Calculated properties

formula; space group; case; method; remark; result; experimental value
hexagonal Hf2V; P-6m2, hexagonal; -; DFT-PBEsol; -; formation energy from the elements 0.21 eV atom⁻¹; -
rhombohedral Ta3Co8Al; R3m, rhombohedral; -; TPSS; -; magnetization M 0.31 Bohr magnetons per atom; -
2H-SiC; P63mc; +1.5% biaxial strain in the (0001) plane, other dimensions held; DFT-PBEsol; -; "average distance from each atom to its closest neighbor 1.905 angstrom; shortest center-to-vertex distance in the C coordination polyhedron 1.905 angstrom; maximum first-shell bond length around carbon 1.906 angstrom"; -
MoS2; -; 2D sheet; PET-OMAD-S (machine-learned potential); without LO-TO splitting; highest optical phonon frequency at Γ 461 cm-1; -
CdSnO2; P4/nmm; at 2 GPa; rVV10; -; harmonic mean of the directional hole effective masses 0.840 mₑ; -
hexagonal AlCu; P-6m2, hexagonal; -; MACE-MPA-0 (machine-learned potential); -; volume 13.5 Å^3/atom; AlCu (C2/m): volume 14.03 Å³/atom (diffraction)
trigonal ScInGa2O6; P3m1, trigonal; -; DFT-r2SCAN; -; computed bandgap 2.59 eV; -
triclinic CaZrC4; P-1, triclinic; under biaxial strain of +2.4% in the (001) plane; DFT-PBEsol; -; volume 12.9 Å^3/atom; -
HfIr3Rh3As4; Amm2; +2% biaxial strain in the (100) plane; DFT-r2SCAN; -; density of states within about 0.4 eV of the Fermi energy 0.483 states/eV per atom; -
hexagonal TiMoSe4; P-6m2, hexagonal; +1.5% strain along [0001], no Poisson relaxation; PBE+D3(BJ); -; "density of states within about 0.2 eV of the Fermi energy 0.219 states/eV per atom; E_strain 0.674 meV per atom; axial stress under uniaxial loading (tensile positive) 0.736 GPa"; -
Mo2C; Pbcn; +3% biaxial strain in the (001) plane, other dimensions held; DFT-PBE; -; "density of states within about 0.4 eV of the Fermi energy 0.626 states/eV per atom; E_strain 42.55 meV per atom; ⟨σ∥⟩ (tension positive) 17.29 GPa"; -
rhombohedral Ti3Nb2N5; R-3m, rhombohedral; fixed Hf3Nb2N5 cell; DFT-r2SCAN; -; density of states within about 0.2 eV of the Fermi energy 0.465 states/eV per atom; -
Sc2Te3; -; sheet, -1% uniaxial strain along a shortest lattice vector; DFT-HSE06; -; computed minimum direct band gap 1.917 eV; -
trigonal TiVWN3; P3m1, trigonal; -; DFT (LDA); doubtful: it includes the strain energy of another functional's geometry; formation energy from the elements -1.29 eV atom⁻¹; -
rhombohedral ZnGeS2; R-3m, rhombohedral; -; DFT-PBEsol; -; formation energy from the elements -0.39 eV atom⁻¹; -
rhombohedral Mg4GaSb; R-3m, rhombohedral; -; PET-MAD-S 1.6 (machine-learned potential); -; lowest ω_opt(Γ) (< 0 if imaginary) 73.10 cm-1; -
orthorhombic TiNbSi2; Immm, orthorhombic; under biaxial strain of -0.5% in the (001) plane; DFT-PBEsol; -; "density of states within about 0.2 eV of the Fermi energy 0.490 states/eV per atom; average Fermi velocity 5.413 10⁵ m/s; E_strain 0.438 meV per atom; ⟨σ∥⟩ (tension positive) -0.841 GPa"; -
trigonal PbCd2SSe2; P-3m1, trigonal; under biaxial strain of +2.4% in the (0001) plane; PBE0@PBE; -; computed bandgap 1.42 eV; -
PbCdI4; R-3m; -; PBE+D3(BJ); -; computed minimum direct band gap 2.197 eV; -
InS; -; 2D sheet, +2.4% uniaxial strain along the shortest lattice vector, other dimensions fixed; DFT-HSE06; -; electron affinity 4.21 eV; -
CoCu; P63/mmc; +1% biaxial strain in the (0001) plane; DFT-PBEsol; -; volume 11.1 Å^3/atom; -
orthorhombic BaPbZr2O6; Amm2, orthorhombic; under biaxial strain of -3% in the (100) plane; HSE06@PBE; -; computed bandgap 4.85 eV; -
rhombohedral Nb2FePt3; R-3m, rhombohedral; -; DFT-PBE; not the ground state; "density of states within about 0.2 eV of the Fermi energy 1.230 states/eV per atom; spin polarisation near the Fermi level -11.47 %; largest atomic spin magnetic moment 2.618 μB"; -
orthorhombic Sc5InN6; Cmmm, orthorhombic; under biaxial strain of +0.75% in the (100) plane; DFT-PBE; -; "E_strain 1.449 meV per atom; ⟨σ∥⟩ (tension positive) 2.764 GPa"; -